DFT results

A 2D form of AsGeSe in Pnna (2 layers) was studied in LDA, where its ionization potential equals 5.79 eV.
A (110) slab of FH3Na4 in P4/mmm (9.5 Å film) was studied in PBEsol, where its ionization potential equals 4.25 eV.
A (100) slab of stishovite (silicon dioxide) in P42/mnm (6.3 Å film) was studied in HSE06@PBE, where its ionization potential equals 10.09 eV. In the lab, SiO2 (amorphous) shows an ionisation energy of 9.4 eV.
A 2D form of Ge4SeTe3 was studied in HSEsol, where its ionization potential equals 4.63 eV.
A (100) slab of AgBiCl2S in Cmcm (8.0 Å film) was studied in PBE, where its ionization potential equals 6.05 eV.
Within HSE06, a 2D form of tetragonal silver(I) iodide (1 layer) is found to have an ionization potential of 6.36 eV.
A 2D form of hafnium zirconium sulfide (Hf2ZrS6) in C2/m (2 layers) was studied in PBE+D3(BJ), where its ionization potential equals 6.33 eV.
Within PBEsol, a (110) slab of lithium silver fluoride (LiAgF2) in I-42d (9.2 Å film) is found to have an ionization potential of 6.26 eV.
A thin film exposing the (010) face of barium tin sulfide (BaSnS2) (about 12 Å thick, with Ca for the outermost Ba) was studied in HSE06@PBE, where its ionization potential equals 4.72 eV.
The (11-20) surface of CuPt-ordered InAlP2 in R3m (8.0 Å film) was studied in PBE+D3(BJ), where its ionization potential equals 5.54 eV.
A (001) slab of cubic sodium selenoantimonate (18.5 Å film) was studied in PBEsol, where its ionization potential equals 5.62 eV.
The (010) surface of YSc2InAlN5 in Imm2 (6.9 Å film) was studied in r²SCAN, where its ionization potential equals 3.91 eV.
Within r²SCAN, the (110) surface of chalcopyrite CuInSe2 in I-42d (6.2 Å film) is found to have an ionization potential of 5.33 eV. Experiment gives CuInSe2 (I-42d) an ionisation energy of 5.65 eV (single crystal, (011) face, photoelectron spectroscopy).
Within PBEsol, the (001) surface of Ti2C in Fd-3m (4.3 Å film) is found to have an ionization potential of 3.86 eV.
Within PBE, a (110) slab of β-cesium chloride (12.2 Å film) is found to have an ionization potential of 5.49 eV. As measured, CsCl (Pm-3m) has an ionisation energy of 7.71 eV (photoelectric threshold).
Within PBEsol, a (100) slab of GeSc2Se2Te2 in Imm2 (5.6 Å film) is found to have an ionization potential of 4.73 eV.
Within PBE+D3(BJ), a 2D form of coccinite (mercury(II) iodide) (5 layers) is found to have an ionization potential of 5.93 eV.
A (010) slab of Mg2STe in Cm (6.5 Å film) was studied in PW91, where its ionization potential equals 5.72 eV.
Within HSE06@PBE, a (110) slab of zinc-blende cadmium selenide (8.6 Å film) is found to have an ionization potential of 6.25 eV. Measurements on CdSe (wurtzite, P63mc) find an ionisation energy of 6.62 eV ((110) face, photothreshold).
A 2D form of SSeZr in P63mc (1 layer) was studied in r²SCAN (remark: doubtful), where its ionization potential equals 6.79 eV.
Within vdW-DF-cx, a (110) slab of tin germanide (SnGe) in F-43m (8.7 Å film, hydrogen-capped) is found to have an ionization potential of 4.56 eV.
A sheet of PbBr2 in Cmce (2 layers) was studied in PBE, where its ionization potential equals 6.89 eV.
A sheet of AuBr in P42/ncm (2 layers) was studied in PBEsol+D3(BJ), where its ionization potential equals 5.28 eV.
A (101) slab of β-copper mercury iodide in I-42m (10.8 Å film) was studied in PBEsol, where its ionization potential equals 5.20 eV.
A (100) slab of strontium calcium titanium oxide (SrCaTi2O6) in I-42m (8.2 Å film) was studied in r²SCAN, where its ionization potential equals 6.39 eV.
A 2D form of BiSbTe3 was studied in r²SCAN (remark: doubtful), where its ionization potential equals 5.30 eV.
Within HSE06@PBE, the (001) surface of ZrGeO4 in I41/a (10.5 Å film) is found to have an ionization potential of 8.81 eV.
A (110) film of LiI (about 11 Å thick) was studied in PBEsol, where its ionization potential equals 5.80 eV.
A (11-20) slab of cesium potassium bromide (CsKBr2) in R-3m (9.9 Å film) was studied in PBEsol, where its ionization potential equals 5.48 eV.
Within HSE06, the (11-20) surface of R8 Si in R-3 (11.7 Å film, hydrogen-capped) is found to have an ionization potential of 4.83 eV.
A (010) slab of cesium peroxide (CsO) in Immm (12.7 Å film) was studied in HSE06@PBE, where its ionization potential equals 3.55 eV.
Within LDA, a (001) slab of rock-salt cesium iodide (11.4 Å film) is found to have an ionization potential of 5.37 eV. Experimentally, CsI (Pm-3m) has an ionisation energy of 6.4 eV (photoemission threshold).